DFT results

Ta3Ba2NaO9 (space group P-3m1, trigonal), neutral barium interstitial, vs. pure elements, 30 atoms/cell / DFT-HSE06 (remark: doubtful: it includes the strain energy of another functional's geometry) / formation enthalpy 10.55 eV
CaF2 (space group Pnma) / DFT-r2SCAN / theoretical largest energy gap near the Fermi level 8.667 eV / theoretical energy gap between occupied and unoccupied states 8.667 eV [experiment: CaF2 (Fm-3m): optical gap 11.11 eV (single crystal, synchrotron normal-incidence reflectance)]